With AM05, we obtain for intermetallic MgZrCu (P4/nmm, tetragonal) a calculated band-gap energy of 0.00 eV.

Calculations on intermetallic CoNi2 (I4/mmm, tetragonal) (+1% (001) biaxial strain) with optB88-vdW yield a calculated band-gap energy of 0.00 eV.

Calculations on intermetallic Mg2Y3Al (P-3m1, trigonal) (with the lattice vectors of Mg2Y3In) with LDA (VWN)+SOC yield a calculated band-gap energy of 0.00 eV.

With DFT (PBEsol), we obtain for magnesium zinc oxide (Mg3ZnO4) (Imm2, orthorhombic) (at 12 GPa) a calculated band-gap energy of 2.68 eV.

With hybrid DFT (HSE06), we obtain for Mg2GeO4 (Imma) a calculated band-gap energy of 4.95 eV. As measured, Mg2GeO4 (spinel, Fd-3m) has an optical gap of 5.1 eV (film, spectroscopic ellipsometry).

With hybrid DFT (HSE06), we obtain for magnesium zinc mercury oxide (MgZnHgO3) (P2/m, monoclinic) a calculated band-gap energy of 2.23 eV.

With hybrid DFT (HSE06), we obtain for SbP3 (R3, rhombohedral) a calculated band-gap energy of 1.41 eV.

With DFT (LDA), we obtain for CaY2F8 (C2/m) (remark: doubtful: it relaxed to a cell whose proportions differ from the given one's by over 8%) a calculated band-gap energy of 6.96 eV.

With DFT (LDA), we obtain for Zn5S2Se2Te (R3m, rhombohedral) (+1.5% (10-10) biaxial strain) a calculated band-gap energy of 0.00 eV.

Calculations on silver sodium indium iodide (Ag2NaInI4) (P2/m, monoclinic) with r²SCAN+SOC yield a calculated band-gap energy of 1.60 eV.

With SCAN, we obtain for ZnSiAs2 (R3m, rhombohedral) a calculated band-gap energy of 0.00 eV. Experimentally, ZnSiAs2 (chalcopyrite, I-42d) has a band gap of 1.7 eV (300 K, direct).

Calculations on zinc-blende MgSe (+1.5% (111) biaxial strain) with PBEsol+D3(BJ) yield a calculated band-gap energy of 2.47 eV. In experiments on unstrained MgSe (zinc blende, F-43m), the band gap is 4.05 eV (300 K).

With DFT (r2SCAN), we obtain for Ag2Y2Se3S (Cm, monoclinic) (at 2 GPa) a calculated band-gap energy of 2.05 eV.

With r²SCANh, we obtain for HfScNO2 (I212121, orthorhombic) a calculated band-gap energy of 3.44 eV.

With rev-vdW-DF2, we obtain for ZrGe2S2Se4 (C2, monoclinic) a calculated band-gap energy of 0.00 eV.

Calculations on glaserite-type V2YK3O8 with DFT (LDA) yield a calculated band-gap energy of 3.42 eV.

Calculations on NaICl2 (P63/mmc) with r²SCAN+D4 yield a calculated band-gap energy of 1.58 eV.

With AM05, we obtain for Al2Ag2Se3Te (C2, monoclinic) a calculated band-gap energy of 1.13 eV.

With r²SCAN+rVV10, we obtain for MoO3-II (P21/m, monoclinic) (under biaxial strain of +4.5% in the (001) plane, other dimensions fixed) a calculated band-gap energy of 2.73 eV. When unstrained MoO3 (α) is measured, the band gap is 3.0 eV (approximate, reported values vary from 2.7 to 3.2 eV).

With hybrid DFT (HSE06), we obtain for aluminum phosphide (AlP) (P42/mnm, tetragonal) (uniaxial strain ε = -1.5% along [001]) a calculated band-gap energy of 2.50 eV. In experiments on unstrained AlP (F-43m), the band gap is 2.45 eV (300 K, indirect).

With DFT (r2SCAN), we obtain for Sc2BiSb5S12 (P1) a calculated band-gap energy of 1.86 eV.

With hybrid DFT (HSE06), we obtain for intermetallic Co2Ga3 (P-3m1, trigonal) a calculated band-gap energy of 0.00 eV.

Calculations on HgC2N2S2 (P-1, triclinic) (with the lattice vectors of MnC2N2S2) with LDA+U yield a calculated band-gap energy of 1.98 eV.

Calculations on Al2InP2As (P3m1, trigonal) (+1.5% (10-10) biaxial strain) with hybrid DFT (HSE06) yield a calculated band-gap energy of 1.28 eV.

Calculations on chalcopyrite ZnSiP2 (I-42d, tetragonal) (uniaxial strain ε = -3% along [110]) with DFT (PBEsol) yield a calculated band-gap energy of 1.09 eV. Measurements on unstrained ZnSiP2 (chalcopyrite, I-42d) find a band gap of 2.1 eV.

With PBEsol+D3(BJ)-ATM, we obtain for MgTe (F-43m) a calculated band-gap energy of 2.50 eV. As measured, it has a band gap of 3.5 eV (quoted in the Experimental column of Table 1).

Calculations on Al3BP4 (R3m) (on the lattice of Al3BAs4) with hybrid DFT (HSE06) yield a calculated band-gap energy of 1.56 eV.

With DFT (LDA), we obtain for Nb4Se7S (P3m1) a calculated band-gap energy of 0.00 eV.

With mTASK, we obtain for Sc4HgAs4Se (R3m, rhombohedral) a calculated band-gap energy of 2.30 eV.

With DSH, we obtain for rubidium silver scandium sulfide (RbAgSc2S4) (P-6m2, hexagonal) (with the lattice vectors of RbKSc2S4) a calculated band-gap energy of 3.41 eV.

With DFT (PBEsol), we obtain for GeSi8C (R3m, rhombohedral) (under biaxial strain of +1.5% in the (10-10) plane, other dimensions fixed) a calculated band-gap energy of 0.00 eV.

Calculations on BaCuO2 (Cmcm) with r²SCAN+rVV10 (remark: doubtful: a missing or small moment may come from starting with too little spin, or none) yield a calculated band-gap energy of 0.00 eV.